Task: estimate the r2SCAN meta-GGA result for tetragonal yttrium scandate [I4/mcm, #140].
Answer: volume 12.4 A^3/atom

Task: estimate the SevenNet-0+D3(BJ) (machine-learned potential) result for monoclinic GeSi<sub>2</sub>O<sub>6</sub> [C2, #5].
Answer: volume 13.0 A^3/atom

Measurements on Y (P63/mmc) at ambient pressure find a volume of 33.18 Å³/atom (diffraction).
Q: What does GGA-PBEsol give for hcp yttrium (under 4.5 GPa)?
A: The volume is 28.4 A^3/atom.

Task: estimate the GGA-PBE result for trigonal Zn<sub>2</sub>SeTe [P3m1, #156].
Answer: volume 26.6 A^3/atom

Task: estimate the PET-OMat-S (machine-learned potential) result for monoclinic CoNiO<sub>2</sub> [P2/m, #10] (biaxially strained by +1.6% in the (100) plane).
Answer: volume 9.8 A^3/atom

Q: What does DFT-LDA give for MoAsI [Pnma] (at 2 GPa)?
A: The volume is 21.3 A^3/atom.

Q: What does GGA-PBEsol give for monoclinic In<sub>2</sub>AlP<sub>2</sub>As [Cm, #8] (ε_[010] = -1%, uniaxial)?
A: The volume is 24.3 A^3/atom.

In experiments on BaCuF4 (Cmc21), the volume is 14.46 Å³/atom (diffraction).
Q: What does GGA-PBE give for BaCuF4 [Cmc21]?
A: The volume is 15.2 A^3/atom.

When unstrained MoP (P-6m2) is measured, the volume is 14.35 Å³/atom (diffraction).
Q: What does SevenNet-l3i5 (machine-learned potential) give for MoP [P-6m2] (-2.4% biaxial strain in the (0001) plane)?
A: The volume is 14.2 A^3/atom.

Q: What does SevenNet-l3i5 (machine-learned potential) give for cubic Sr<sub>2</sub>PbNbO<sub>6</sub> [Fm-3m, #225]?
A: The volume is 15.8 A^3/atom.

As measured, unstrained LiF (Fm-3m) has a volume of 8.17 Å³/atom (diffraction).
Q: What does CHGNet 0.3.0 (machine-learned potential) give for wurtzite lithium fluoride (biaxially strained by -2% in the (11-20) plane)?
A: The volume is 10.4 A^3/atom.

Task: estimate the MACE-MPA-0 (machine-learned potential) result for InPbSe2 [P4/mmm].
Answer: volume 28.1 A^3/atom

Task: estimate the GGA-PBEsol result for rhombohedral InSc<sub>2</sub>AlO<sub>6</sub> [R3, #146] (biaxially strained by +1.5% in the (0001) plane).
Answer: volume 11.2 A^3/atom

Q: What does SevenNet-l3i5 (machine-learned potential) give for Pb2ZrTiO6 [P4/mmm]?
A: The volume is 13.8 A^3/atom.

Task: estimate the GGA-PBEsol result for WMo [Cmmm].
Answer: volume 15.6 A^3/atom

Q: What does GGA-PBE give for B2NP [R3m]?
A: The volume is 8.9 A^3/atom.

Experiment gives PbBi6Te10 (R-3m) a volume of 33.75 Å³/atom (diffraction).
Q: What does DFT-LDA give for rhombohedral PbBi<sub>6</sub>Te<sub>10</sub> [R-3m, #166]?
A: The volume is 33.3 A^3/atom.

Task: estimate the rev-vdW-DF2 result for trigonal Hf<sub>2</sub>TiSe<sub>4</sub>Te<sub>2</sub> [P3m1, #156] (biaxially strained by +2.4% in the (0001) plane).
Answer: volume 27.1 A^3/atom

Task: estimate the rev-vdW-DF2 result for tetragonal Sn<sub>5</sub>MgS<sub>6</sub> [P4mm, #99].
Answer: volume 24.9 A^3/atom

Task: estimate the Stillinger-Weber (force field) result for tetragonal Zn<sub>2</sub>SSe [P-4m2, #115].
Answer: volume 21.5 A^3/atom

Task: estimate the MACE-MPA-0 (machine-learned potential) result for monoclinic Ga<sub>2</sub>PAs [Cm, #8] (ε_[001] = +1.6%, uniaxial).
Answer: volume 22.4 A^3/atom

Task: estimate the MACE-MPA-0 (machine-learned potential) result for ordered Ba₀.₅Ca₀.₅O [R3̄m].
Answer: volume 26.3 A^3/atom

Q: What does MACE-MPA-0 (machine-learned potential) give for Zr2VRu3Si3 [Amm2] (-2.4% biaxial strain in the (001) plane)?
A: The volume is 14.9 A^3/atom.

Q: What does GGA-PBE give for Mo2Ru5Co [Amm2] (+1% biaxial strain in the (010) plane)?
A: The volume is 14.0 A^3/atom.

In experiments on PbS (Fm-3m), the volume is 26.15 Å³/atom (diffraction).
Task: estimate the DFT-LDA result for galena (PbS) [Fm-3m] (started as Pmmn).
Answer: volume 25.0 A^3/atom

Q: What does rev-vdW-DF2 give for trigonal In<sub>2</sub>NP [P-3m1, #164]?
A: The volume is 17.0 A^3/atom.

Q: What does MACE-MPA-0 (machine-learned potential) give for tetragonal KLaZr<sub>2</sub>O<sub>6</sub> [P4/mmm, #123]?
A: The volume is 14.5 A^3/atom.

Task: estimate the PET-OMat-S (machine-learned potential) result for In6AlSb2As5 [Cm].
Answer: volume 30.4 A^3/atom

As measured, unstrained RbZn4As3 (P4/mmm) has a volume of 22.52 Å³/atom (200 K, diffraction).
Q: What does r2SCAN meta-GGA give for RbZn4As3 [P4/mmm] (+0.75% biaxial strain in the (001) plane)?
A: The volume is 22.6 A^3/atom.

Q: What does revTPSS give for Ca3In [Fm-3m]?
A: The volume is 32.1 A^3/atom.

Q: What does GGA-PBE give for orthorhombic TaNbP<sub>2</sub> [Imm2, #44]?
A: The volume is 15.9 A^3/atom.

Task: estimate the r2SCAN meta-GGA result for monoclinic HfPt<sub>3</sub>Si<sub>4</sub> [Pm, #6].
Answer: volume 16.0 A^3/atom